DFT results

| compound | symmetry | case | experiment | functional | remark | ΔEf [eV atom⁻¹] |
|---|---|---|---|---|---|---|
| CdSiO3 | C2/m | - | CdSiO3 (phase not stated): formation enthalpy -283.9 kcal/mol (298 K) | GGA-PBE | - | -1.99 |
| alpha-NaH2N | Fddd | - | formation enthalpy -123.8 kJ/mol, or -0.3208 eV/atom (298.15 K) | PBE+D3(BJ) | doubtful: it includes the strain energy of another functional's geometry | -0.41 |
| W2Nb5TiC4 | Pm | - | - | GGA-PBE | doubtful: it includes the strain energy of another functional's geometry | -0.50 |
| Pb3SiSn4 | Cm | - | - | GGA-PBEsol | - | 0.22 |
| GeO2 | I4/mmm | - | GeO2 (phase not stated): formation enthalpy -537.5 kJ/mol, or -1.857 eV/atom (298 K) | GGA-PBE | doubtful: it includes the strain energy of another functional's geometry | -1.40 |
| Zr2Y2O7 | Fd-3m | - | Zr2Y2O7 (Fm-3m): formation enthalpy -985.18 kcal/mol, or -3.8838 eV/atom (298 K) | r²SCAN | - | -3.84 |
| Fe6LiSi4 | R-3m | - | - | LAK | doubtful: it includes the strain energy of another functional's geometry | -0.01 |
| In2SeS | P63mc | isolated sheet, 1 ML | - | r²SCAN | doubtful: it includes the strain energy of another functional's geometry | -0.68 |
| CuSnO2 | P4mm | - | - | PBE+D3 | doubtful: it includes the strain energy of another functional's geometry | -0.75 |
| SbBr3 | C2/m | - | SbBr3 (orthorhombic): formation enthalpy -259.4 kJ/mol, or -0.6721 eV/atom (298 K) | SevenNet-0+D3(BJ) (machine-learned potential) | - | -0.87 |
| Al2Cu2Rh3Ni | Fmm2 | - | - | PET-OMat-S (machine-learned potential) | - | -0.31 |
| Bi4S3Te3 | Cm | sheet, 1 layer | - | LDA | - | -0.21 |
| ZnCuNiPt | Pmm2 | - | - | PET-OMat-S (machine-learned potential) | - | -0.20 |
| ε-Ti2N | P42/mnm | - | formation enthalpy -397.4 kJ/mol, or -1.373 eV/atom (handbook value quoted as experimental) | WC | doubtful: it includes the strain energy of another functional's geometry | -1.62 |
| beta-Y2Si2O7 | C2/m | - | - | GGA-PBEsol | doubtful | -3.31 |
| MoTaS4 | Pmmn | isolated sheet, 1 ML | - | LDA | doubtful: it includes the strain energy of another functional's geometry | -1.10 |